According to MS1, an In atom occupying a Zn lattice site (In_Zn) (site 3 of 4) in Cd4Zn4S7Se in P3m1 (1 in 12) (remark: doubtful: the moment doesn't fit the electron count, so bands are partly filled on this k-mesh) has a theoretical largest spacing between adjacent energy levels near the Fermi level of 1.242 eV and a theoretical energy gap between occupied and unoccupied states of 0.000 eV.
According to HSE, BaSi2 in P4332 has a theoretical largest spacing between adjacent energy levels near the Fermi level of 0.422 eV and a theoretical energy gap between occupied and unoccupied states of 0.422 eV. In experiments on BaSi2 (Pnma), the band gap is 1.3 eV.
According to HSE, monoclinic tungsten trioxide in P21/c has a theoretical largest spacing between adjacent energy levels near the Fermi level of 2.696 eV and a theoretical energy gap between occupied and unoccupied states of 2.696 eV. When WO3 (P21/c) is measured, the band gap is 2.7 eV.
At the DD-r2SCANH level, a neutral missing Ga atom (v_Ga) in BaGa2B2O7 in Cmcm (24-atom cell) (remark: doubtful) shows a theoretical largest spacing between adjacent energy levels near the Fermi level of 2.674 eV and a theoretical energy gap between occupied and unoccupied states of 2.674 eV.
According to B3PW91, Ba4B2N4O in Cmce has a theoretical largest spacing between adjacent energy levels near the Fermi level of 4.291 eV and a theoretical energy gap between occupied and unoccupied states of 4.291 eV.
At the r2SCAN+D3(BJ) level, Mg2Zn4S5N in Pc (far pair) shows a theoretical largest spacing between adjacent energy levels near the Fermi level of 2.796 eV and a theoretical energy gap between occupied and unoccupied states of 0.000 eV.
At the PBE0 level, a F atom occupying an O lattice site (F_O) in SrRuTeO6 in P312 (1 in 18) shows a theoretical largest spacing between adjacent energy levels near the Fermi level of 2.172 eV, a theoretical energy gap between occupied and unoccupied states of 2.172 eV, a total spin moment per cell of 5 μB and a highest spin magnetic moment among all atomic sites of 1.239 μB.
At the HSE level, S substituting for O (site 4 of 4) in CsBiNb2O7 in Pmc21 (7.14% S) shows a theoretical largest spacing between adjacent energy levels near the Fermi level of 2.462 eV and a theoretical energy gap between occupied and unoccupied states of 2.462 eV.
According to MN12-SX, selenium in P212121 has a theoretical largest spacing between adjacent energy levels near the Fermi level of 2.253 eV and a theoretical energy gap between occupied and unoccupied states of 2.253 eV. As measured, Se (P3121) has a band gap of 1.85 eV.
According to DD-RSH-CAM, barium orthotitanate in P21/c has a theoretical largest spacing between adjacent energy levels near the Fermi level of 7.332 eV and a theoretical energy gap between occupied and unoccupied states of 7.332 eV.
According to HSE, Al8P6AsSb in Amm2 has a theoretical largest spacing between adjacent energy levels near the Fermi level of 1.552 eV and a theoretical energy gap between occupied and unoccupied states of 1.552 eV.
At the MS0 level, a neutral Li interstitial in Mg3In2SnO8 in Cm (28-atom cell) shows a theoretical largest spacing between adjacent energy levels near the Fermi level of 1.821 eV and a theoretical energy gap between occupied and unoccupied states of 0.000 eV.
At the r²SCAN level, a free-standing 2D crystal of ScInS3 shows a theoretical largest spacing between adjacent energy levels near the Fermi level of 2.271 eV and a theoretical energy gap between occupied and unoccupied states of 2.271 eV.
According to OFR2, a neutral missing Sc atom (v_Sc) (site 2 of 3) in scandium(III) selenide in P-31c (40-atom cell) has a theoretical largest spacing between adjacent energy levels near the Fermi level of 0.843 eV and a theoretical energy gap between occupied and unoccupied states of 0.000 eV. In the lab, undoped Sc2Se3 (Fddd) shows a band gap of 2.13 eV.
According to HSE, neutral interstitial He (He_i) in CaBi2O6 in P-31m (27-atom cell) has a theoretical largest spacing between adjacent energy levels near the Fermi level of 2.676 eV and a theoretical energy gap between occupied and unoccupied states of 2.676 eV.
According to HSE, Ca2FeSbO6 in P21/c (remark: not the ground state) has a theoretical largest spacing between adjacent energy levels near the Fermi level of 3.144 eV, a theoretical energy gap between occupied and unoccupied states of 3.144 eV and a highest spin magnetic moment among all atomic sites of 4.230 μB.
According to HISS, KPbP in P63mc has a theoretical largest spacing between adjacent energy levels near the Fermi level of 1.148 eV and a theoretical energy gap between occupied and unoccupied states of 1.148 eV.
According to HSE, In substituting for Ge in a sheet of GeS (1 in 16) has a theoretical largest spacing between adjacent energy levels near the Fermi level of 1.520 eV, a theoretical energy gap between occupied and unoccupied states of 1.520 eV, a total spin moment per cell of 1 μB and a highest spin magnetic moment among all atomic sites of 0.207 μB.
According to DD-RSH-CAM, a Sn atom occupying a Sc lattice site (Sn_Sc) (site 1 of 2) in ScGaO3 in R3 (1 in 8) has a theoretical largest spacing between adjacent energy levels near the Fermi level of 3.637 eV, a theoretical energy gap between occupied and unoccupied states of 2.227 eV, a total spin moment per cell of 1 μB and a highest spin magnetic moment among all atomic sites of 0.185 μB.
According to HSE, a neutral H interstitial in CsScHgF6 in P312 (27-atom cell) has a theoretical largest spacing between adjacent energy levels near the Fermi level of 2.801 eV, a theoretical energy gap between occupied and unoccupied states of 1.568 eV, a total spin moment per cell of 1 μB and a highest spin magnetic moment among all atomic sites of 0.324 μB.
According to HSE, a Zr atom occupying an Y lattice site (Zr_Y) (site 1 of 2) in LaY2LuO6 in R3 (1 in 6) has a theoretical largest spacing between adjacent energy levels near the Fermi level of 5.163 eV, a theoretical energy gap between occupied and unoccupied states of 0.102 eV, a total spin moment per cell of 1 μB and a highest spin magnetic moment among all atomic sites of 0.247 μB.
At the r²SCAN level, a Na atom occupying a Sr lattice site (Na_Sr) in strontium metasilicate in Pm-3m (1 in 8) shows a theoretical largest spacing between adjacent energy levels near the Fermi level of 3.941 eV and a theoretical energy gap between occupied and unoccupied states of 0.000 eV.
At the MS0 level, a S atom occupying an O lattice site (S_O) (site 1 of 6) in CoI2O6 in P21 (1 in 24) shows a theoretical largest spacing between adjacent energy levels near the Fermi level of 2.218 eV and a theoretical energy gap between occupied and unoccupied states of 2.218 eV. Experimentally, undoped CoI2O6 (P21) has a band gap of 3.7 eV (powder, optical absorption edge).
At the optB86b-vdW level, GaAl2P2Sb in Imm2 shows a theoretical largest spacing between adjacent energy levels near the Fermi level of 0.769 eV and a theoretical energy gap between occupied and unoccupied states of 0.769 eV.
According to HISS, a neutral B vacancy in K3BP2 in C2/c (24-atom cell) has a theoretical largest spacing between adjacent energy levels near the Fermi level of 1.090 eV, a theoretical energy gap between occupied and unoccupied states of 1.090 eV, a total spin moment per cell of 1 μB and a highest spin magnetic moment among all atomic sites of 0.195 μB.
At the GGA-PBEsol level, a Mg atom occupying a Hg lattice site (Mg_Hg) in HgZn2S2Se in P3m1 (1 in 4) shows a theoretical largest spacing between adjacent energy levels near the Fermi level of 0.881 eV and a theoretical energy gap between occupied and unoccupied states of 0.881 eV.
At the HSE level, a neutral Mg vacancy (site 2 of 3) in Mg3CdZn2Se6 in Cm (36-atom cell) shows a theoretical largest spacing between adjacent energy levels near the Fermi level of 1.837 eV, a theoretical energy gap between occupied and unoccupied states of 0.000 eV and a highest spin magnetic moment among all atomic sites of 0.300 μB.
According to r2SCAN+rVV10, a Br atom occupying an O lattice site (Br_O) in ringwoodite (magnesium orthosilicate) (1 in 32) has a theoretical largest spacing between adjacent energy levels near the Fermi level of 2.854 eV and a theoretical energy gap between occupied and unoccupied states of 1.761 eV. As measured, undoped Mg2SiO4 (forsterite, Pnma) has a band gap of 8.7 eV (300 K, normal-incidence specular reflectance).
According to DD-PBE0, a neutral missing O atom (v_O) (site 3 of 3) in keatite (silica) in P43212 (36-atom cell) has a theoretical largest spacing between adjacent energy levels near the Fermi level of 9.248 eV and a theoretical energy gap between occupied and unoccupied states of 9.248 eV. Experimentally, undoped SiO2 (phase not stated) has a band gap of 9.0 eV (indirect).
At the r²SCAN level, neutral Po on the Cd site (Po_Cd) in cadmium polonide in F-43m (32-atom cell) shows a theoretical largest spacing between adjacent energy levels near the Fermi level of 0.364 eV and a theoretical energy gap between occupied and unoccupied states of 0.000 eV.
According to HSE, Pd substituting for Ni (site 1 of 3) in Mg3Ni5O8 in R-3m (1 in 10) (remark: not the ground state) has a theoretical largest spacing between adjacent energy levels near the Fermi level of 3.008 eV, a theoretical energy gap between occupied and unoccupied states of 3.008 eV, a total spin moment per cell of 16 μB and a highest spin magnetic moment among all atomic sites of 1.751 μB.
At the HSE level, CsIrS2 in P63/mmc shows a theoretical largest spacing between adjacent energy levels near the Fermi level of 2.284 eV and a theoretical energy gap between occupied and unoccupied states of 2.284 eV.